Calculated properties

At the r²SCAN level, CsBiO3 [Pm-3m] shows a formation energy of -1.08 eV/atom.
According to HSE, cubic Ge3P4 [No. 215] has a formation energy of 0.03 eV/atom.
At the r²SCAN+D4 level, rhombohedral CuSbTe3 [No. 160] shows a formation energy of 0.00 eV/atom.
According to r²SCAN+rVV10, monoclinic Sr2ZnSb2 [No. 6] has a formation energy of -0.99 eV/atom.
According to r²SCAN+rVV10, monoclinic Na3W2O7 [No. 14] has a formation energy of -2.30 eV/atom.
At the r²SCAN level, monoclinic ordered AgGaTe0.5S1.5 [No. 5] shows a formation energy of -0.53 eV/atom.
According to r²SCAN+U, triclinic FeGeO3 [No. 2] has a formation energy of -1.74 eV/atom.
According to r²SCAN, orthorhombic PtSi [Pnma] has a formation energy of -0.69 eV/atom. Experimentally, it has a formation enthalpy of -120 kJ/mol (298.15 K).
According to HSE, triclinic ordered Zr0.75Ti0.25NbO3N [No. 1] has a formation energy of -2.65 eV/atom.
At the r²SCAN+rVV10 level, monoclinic Se11S [No. 3] shows a formation energy of 0.01 eV/atom.
At the r²SCAN level, cubic ErZr3Ru4 [No. 229] shows a formation energy of -0.67 eV/atom.
According to r²SCAN+rVV10, tetragonal Ba2AuP [No. 141] has a formation energy of -0.97 eV/atom.
According to r²SCAN, cubic Pr3Os4Ge13 [No. 223] has a formation energy of -0.31 eV/atom.
At the r²SCAN+U level, rhombohedral Cr2(SO4)3 [No. 148] shows a formation energy of -1.79 eV/atom. When it is measured, the formation enthalpy is -695.7 kcal/mol (298 K).
At the r²SCAN level, trigonal LaGa2AlN4 [No. 152] shows a formation energy of -1.03 eV/atom.
At the r²SCAN+rVV10 level, rhombohedral BiSiSe3 [No. 148] shows a formation energy of -0.48 eV/atom.